hcp cobalt metal in P6_3/mmc, at 20 GPa / AM05 / lowest optical phonon at the zone centre (negative if imaginary) 185.3 cm⁻¹
Sn5MgO6 in P4mm, +2.25% biaxial strain parallel to (001), zero out-of-plane strain / rev-vdW-DF2 / mean electron mass 0.42 m_e
FeTaSe4 in P-6m2, spins ferromagnetic / vdW-DF-cx / density of states within about 0.4 eV of the Fermi level 0.652 states/eV per atom / spin polarisation near the Fermi level -9.84 % / largest spin moment on one atom 1.856 μB
Pd4Ni4Ge3Si5 in Pm / DFT-r2SCAN / density of states within about 0.4 eV of the Fermi level 0.273 states/eV per atom
β-brass (CuZn), -1.2% biaxial strain parallel to (110) / DFT-PBE / volume 12.9 Å³/atom; vs expt.: unstrained CuZn (Pm-3m): volume 12.77 Å³/atom (diffraction)
Sr2Mn2O5 in P4/mmm, Cmmm symmetry prior to relaxation / SCAN (remark: not the ground state; doubtful: it includes the strain energy of another functional's geometry) / energy of formation -2.64 eV/atom
GaAlO3 in Cm, uniaxial [001] strain of +3%, laterally clamped / DFT-PBEsol / mean distance to the nearest neighbour 1.844 Å / shortest distance from Ga to its first shell of neighbours 1.830 Å / longest distance from Ga to its first shell of neighbours 2.070 Å
B3PAsSb in P3m1 / AM05 / hole mass (harmonic mean over directions) 0.262 m_e
ordered Sn0.5Ge0.5 in Fmmm / DFT-PBE / density of states within about 0.2 eV of the Fermi level 0.401 states/eV per atom / mean Fermi velocity 8.822 10⁵ m/s
HgPbBi2 in P4/mmm / DFT-PBE / density of states within about 0.2 eV of the Fermi level 0.528 states/eV per atom / mean Fermi velocity 9.775 10⁵ m/s
VW4C5 in P-6m2 / MACE-MPA-0 (machine-learned potential) / volume 10.1 Å³/atom
B2 AuZn in Pm-3m, -2.4% biaxial strain in the (001) plane / SevenNet-0 (machine-learned potential) / energy relative to the unstrained cell -0.952 meV/atom / mean in-plane stress, positive in tension 0.311 GPa
ThB6 (thorium hexaboride) in Pm-3m, -0.8% biaxial strain parallel to (001) / DFT-r2SCAN / density 7.217 g/cm³ / mean distance to the nearest neighbour 1.812 Å / shortest distance from B to its first shell of neighbours 1.610 Å / longest distance from B to its first shell of neighbours 1.752 Å / strain normal to the (001) plane 0.117 %; vs expt.: unstrained ThB6 (cubic, Pm-3m): density 6.99 g/cm³
Cd2Si2P3I3 in Cm, at 2 GPa / rev-vdW-DF2 / longest distance from Si to its first shell of neighbours 2.604 Å / change in volume -6.205 %
ordered In0.4Ga0.2Al0.4Sb in Imm2 / TPSS / theoretical band gap 0.26 eV
ScYN2 in P4/mmm / DFT-PBEsol / theoretical band gap 0.00 eV
Co2Ni3Si10 in Immm / DFT-PBE / density of states within about 0.4 eV of the Fermi level 0.185 states/eV per atom
CPb3 in P-4m2 / DFT-PBEsol / volume 26.9 Å³/atom
GeSi2N4 in Cc, uniaxial strain ε = -0.8% along [010] / DFT-PBE / volume 10.3 Å³/atom
Cu4OCl2 in I4/mmm, at 9 GPa / DFT-PBEsol / change in volume -8.957 %
HfZrMoN3 in P3m1, -2.4% biaxial strain parallel to (0001) / DFT (LDA) / strain normal to the (0001) plane 1.794 %
monoclinic disodium carbonate, +3% biaxial strain parallel to (010), zero out-of-plane strain / DFT-PBE / lowest optical phonon at the zone centre (negative if imaginary) -90.11 cm⁻¹ / mean electronic relative permittivity 2.286 / long-wavelength refractive index (mean over directions) 1.512; vs expt.: unstrained Na2CO3 (C2/m): refractive index 1.535 (powder)
Mg3Hg3S4Se2 in Cm / DFT-PBEsol / mean distance from the Hg site to its 6 nearest neighbours 2.846 Å
Li3Pb in Fm-3m / DFT-PBE / elastic constant C44 31.80 GPa / Poisson's ratio (Hill average) 0.231
ordered Ga0.6Al0.4Sb in C2 / DFT-r2SCAN / volume 29.2 Å³/atom
Pt4Ni2Ge3 in Amm2 / DFT-PBEsol (remark: doubtful) / density of states within about 0.2 eV of the Fermi level 0.271 states/eV per atom
ordered Ba0.5Sr0.5TiO3 in Fm-3m / DFT-HSE06 / theoretical smallest direct gap 3.311 eV; vs expt.: Ba0.5Sr0.5TiO3 (alloy, Pm-3m): smallest direct gap 3.96 eV (film, optical transmittance)
monoclinic hafnium(IV) oxide in P2_1/c, -4.5% biaxial strain parallel to (010) / DFT-PBE / mean electron mass 1.07 m_e
RuWN2 in P4/mmm / WC / density of states within about 0.2 eV of the Fermi level 0.772 states/eV per atom / mean Fermi velocity 3.814 10⁵ m/s
orthorhombic MgGeN2 in Pna21, +3% uniaxial strain along [010] / GLLB-SC / hole mass (harmonic mean over directions) 0.662 m_e
ordered SrHf0.5Ti0.5O3 in P4/mmm, +1.5% biaxial strain parallel to (001) / DFT-PBE / volume 13.5 Å³/atom
spinel CdCr2S4 in Fd-3m, spins ferromagnetic / DFT-HSE06 / largest spin moment on one atom 3.077 μB; vs expt.: CdCr2S4 (normal cubic spinel, Fd-3m): ordered moment 3 μB (single crystal, for Cr, 2 K, SQUID magnetometry)